First-principles data

CaB$_2$HfO$_6$ (R-3c) / SevenNet-l3i5 (machine-learned potential) / volume per atom 11.6 Å³ per atom
CaLaCoGa (F-43m) / r2SCAN (remark: not the ground state) / volume per atom 24.4 Å³ per atom
HgMg$_3$SeTe$_3$ (P3m1) / PBEsol / volume per atom 31.8 Å³ per atom
LaYO$_3$ (P2$_1$/m) / LDA / volume per atom 17.8 Å³ per atom
Nb$_3$B$_4$ (Immm) / PBEsol / volume per atom 10.3 Å³ per atom; vs measured: volume = 10.97 Å³/atom (diffraction)
PtAu$_2$Al (I-4m2) / HSE06 / volume per atom 15.9 Å³ per atom
ScInS$_3$ (P2$_1$/m), ε_[010] = +1.5%, uniaxial / HSE06+D3 / volume per atom 24.9 Å³ per atom
MoCo (P4/mmm) / optB88-vdW / volume per atom 12.9 Å³ per atom